DFT results

[DFT-LDA] MgZn2Se3 (P3m1): cell volume per atom = 23.1 A^3/atom
[DFT (PBEsol)] HgZn3S4 (P3m1), +2% biaxial strain in the (10-10) plane: cell volume per atom = 21.1 A^3/atom
[Tersoff (force field)] Ge13Si (R3m), (10-10) plane strained biaxially by -3%: cell volume per atom = 21.4 A^3/atom
[DFT (PBE)] Pb5SnSe6 (P2/m): cell volume per atom = 29.7 A^3/atom
[MACE-MPA-0+D3(BJ) (machine-learned potential)] AgLi3H8N4 (I-4), (001) plane strained biaxially by +1.5%: cell volume per atom = 8.9 A^3/atom
[PBE+D3(BJ)] TaWMo2Se8 (Cm), +2.25% uniaxial strain along [010]: cell volume per atom = 20.4 A^3/atom
[SevenNet-0 (machine-learned potential)] Ga2Al2SnO8 (C2/m): cell volume per atom = 11.3 A^3/atom
[PBE+U] MgNi3Mn4O12 (Im-3): cell volume per atom = 9.7 A^3/atom
[DFT (PBEsol)] rock-salt vanadium(IV) carbide (Fm-3m), at 15 gigapascals: cell volume per atom = 8.4 A^3/atom [measured: VC (Fm-3m) at ambient pressure: volume 9.14 Å³/atom (diffraction)]
[PBE+U] LiMnGeO4 (P21/m): cell volume per atom = 10.8 A^3/atom
[DFT (PBEsol)] FeCo4 (I4/mmm), -2% uniaxial strain along [100]: cell volume per atom = 10.4 A^3/atom
[DFT (PBE)] LaRu3Si2 (P6/mmm): cell volume per atom = 16.9 A^3/atom [measured: LaRu3Si2 (P63/m): volume 16.55 Å³/atom (diffraction)]
[rev-vdW-DF2] FeS (iron monosulfide) (P63/mmc): cell volume per atom = 12.1 A^3/atom [measured: FeS (P-62c): volume 15.10 Å³/atom (diffraction)]
[DFT (PBEsol)] β-antimony dioxide, +0.8% strain applied along the [001] axis: cell volume per atom = 12.8 A^3/atom [measured: unstrained SbO2 (C2/c): volume 12.66 Å³/atom (diffraction)]
[MACE-MPA-0 (machine-learned potential)] La2LuTaO7 (Cmmm): cell volume per atom = 14.7 A^3/atom
[DFT (PBEsol)] MgAs2O5 (Cmcm): cell volume per atom = 11.8 A^3/atom
[PET-OMat-S (machine-learned potential)] Fe4CoPtNi2 (P4mm): cell volume per atom = 12.2 A^3/atom
[r2SCAN meta-GGA] AgHgH3 (Pm-3m): cell volume per atom = 11.8 A^3/atom
[DFT (PBEsol)] wurtzite lithium fluoride, (11-20) plane strained biaxially by +2%: cell volume per atom = 10.2 A^3/atom [measured: unstrained LiF (Fm-3m): volume 8.17 Å³/atom (diffraction)]
[DFT-LDA] Ag2In2Si (Cm), at 16 gigapascals: cell volume per atom = 16.5 A^3/atom
[PBE+D3] NaTlSb2Te4 (C2/m): cell volume per atom = 32.7 A^3/atom
[MACE-MPA-0 (machine-learned potential)] Fe2O3 (diiron trioxide) (R-3c), -3% strain applied along the [0001] axis: cell volume per atom = 10.8 A^3/atom [measured: unstrained Fe2O3 (R-3c): volume 10.06 Å³/atom (diffraction)]
[DFT (PBE)] CuAu-ordered GaP0.5As0.5: cell volume per atom = 22.2 A^3/atom
[DFT (PBE)] InSb (indium monoantimonide): cell volume per atom = 36.6 A^3/atom [measured: volume 34.12 Å³/atom (diffraction)]
[DFT (PBEsol)] BaMnSn2 (I4/mmm): cell volume per atom = 29.3 A^3/atom
[DFT (PBEsol)] Sc2YN3 (P-3m1): cell volume per atom = 12.2 A^3/atom
[MACE-MPA-0 (machine-learned potential)] MoNbCo4 (F-43m): cell volume per atom = 12.4 A^3/atom
[optB88-vdW] Zn6SSe3Te2 (P3m1), at 4.5 gigapascals: cell volume per atom = 23.0 A^3/atom
[GFN1-xTB (tight binding)] Co3NiSi4 (R3): cell volume per atom = 11.7 A^3/atom
[r2SCAN meta-GGA] O3-type sodium thiochromite: cell volume per atom = 17.9 A^3/atom [measured: volume 17.67 Å³/atom (4 K, diffraction)]
[DFT (PBEsol)] PbGe2Se3 (Immm): cell volume per atom = 23.8 A^3/atom
[PET-OMat-S (machine-learned potential)] In3Ga3NAs5 (Pm), -0.8% strain applied along the [001] axis: cell volume per atom = 24.0 A^3/atom